Calculated properties

Within LDA, gamma-TiCu (+3% shear strain between [100] and [001]) is found to have an average DOS within approximately ±0.2 eV of the Fermi level of 0.620 states/eV per atom and a mean Fermi velocity ⟨vF⟩ of 3.817 10⁵ m/s. Within LDA, InSbS3 (Cmc21) (-1.2% uniaxial strain along [010]) is found to have a theoretical minimum direct energy gap of 1.112 eV. Within GGA-PBEsol, Ta2Co3Cu (R-3m) (+2.25% shear strain between [0001] and [1-100]) (remark: without LO-TO splitting) is found to have a highest phonon wavenumber at q = 0 (without LO–TO splitting) of 399 cm⁻¹. In experiments on BaZrO3 (cubic perovskite, Pm-3m), the formation enthalpy is -1780 kJ/mol (powder, 298.15 K, emf third-law analysis combined with binary oxide data). BaZrO3 (R-3c) was studied in GGA-PBEsol, where its E_form equals -3.43 eV per atom. Nb5Ge (Cmmm) was studied in GGA-PBEsol, where its aggregate compressional wave velocity VP equals 5.147 km/s, its S-wave velocity of the polycrystalline material equals 2.038 km/s and its θD^el equals 267.3 K. In experiments on unstrained LuTaO4 (M'-type fergusonite, P2/a, P2/c), the static permittivity is 16.2 (ceramic, 300 K, infrared reflectivity fit). Within GGA-PBEsol, M'-LuTaO4 (P2/c) (+2.4% biaxial strain in the (100) plane) is found to have a static k value of 24.7. Within vdW-DF2, MgCd2SeSTe (Cm) (remark: doubtful) is found to have a directionally averaged hole effective mass (harmonic mean) of 0.249 m_e. TaVRu2 (P4/mmm) was studied in r²SCAN, where its E_form equals -0.29 eV per atom.